formula & symmetry & case & theory & result & lab value \\
\hline
Au & Fm-3m & - & r2SCAN+rVV10 & volume 17 Å^3/atom & volume = 16.88 Å³/atom (293 K, diffraction) \\
CoIr & R-3m & 2 + 2 superlattice & PBE & volume 13 Å^3/atom & - \\
L10 NiPd & - & superlattice, 1/1 stacking & r2SCAN & electronic density of states near the Fermi level (within about 0.4 eV) 1.153 states/eV per atom; spin polarization P close to the Fermi level -73.44 %; maximum atom-resolved spin moment 0.961 Bohr magnetons & - \\
Fe3Ni & P4/mmm, #123 & - & WC & computed band-gap energy 0.0 eV & - \\